bismuth telluride (Bi2Te3), freestanding sheet, under an in-plane biaxial strain of +0.75% by PBE (remark: without LO-TO splitting) -> highest Γ-point phonon frequency 139 cm-1
Ag5AsBr2 (R-3m, no. 166) by PBE -> density of states within about 0.2 eV of the Fermi energy 0.179 states/eV per atom
GeInGa3Te7 (P3m1, no. 156) by r2SCAN+rVV10 -> density ρ 6.373 g/cm^3, ⟨d_NN⟩ 2.808 angstrom, a-axis lattice constant 4.072 angstrom, c 23.40 angstrom, average distance from the In site to its 6 nearest neighbors 2.963 angstrom
Nb2TaTiN4 (P4/mmm, no. 123), at 4.5 GPa by PBE -> density of states within about 0.2 eV of the Fermi energy 0.457 states/eV per atom
Zn4SnSeTe4 (Cm, no. 8) by PBEsol -> density ρ 6.182 g/cm^3, ⟨d_NN⟩ 2.617 angstrom, a-axis lattice constant 7.404 angstrom, unit-cell edge length b 4.054 angstrom, c 17.43 angstrom, angle β between the conventional lattice vectors a and c 95.44 degrees
Re3B (Cmcm), -1.5% biaxial strain in the (001) plane by PBE -> density of states within about 0.2 eV of the Fermi energy 0.563 states/eV per atom
corundum-type indium(III) sulfide, (0001) biaxial strain, ε = +0.8% by BLYP (remark: without LO-TO splitting) -> highest Γ-point phonon frequency 290 cm-1; vs experimental value: unstrained In2S3 (tetragonal defect spinel, I41/amd): highest zone-centre phonon 367 cm⁻¹ (Raman scattering)
B2 cesium iodide, (110) biaxial strain, ε = -1.2% by PBE -> average volume per atom 50 Å3/atom; vs experimental value: unstrained CsI (Pm-3m): volume 47.62 Å³/atom (diffraction)
ScGaAl2N4 (Pm) by PBEsol -> S-wave velocity of the polycrystalline material 4.489 km s⁻¹, Debye temperature derived from elastic moduli 660.4 K
BC2N (P222_1, no. 17), ε = +2% along [001], all other strain components zero by LDA -> strain energy 5.813 meV per atom, uniaxial stress σ (positive in tension) 17.85 GPa
SbNbC2 (P6_3mc, no. 186) by LDA (remark: doubtful: it relaxed to a cell whose proportions differ from the given one's by over 8%) -> E_f 0.8 eV/atom
V5P4Br4 (Cm, no. 8) by MACE-MPA-0 (machine-learned potential) (remark: without LO-TO splitting) -> highest Γ-point phonon frequency 303 cm-1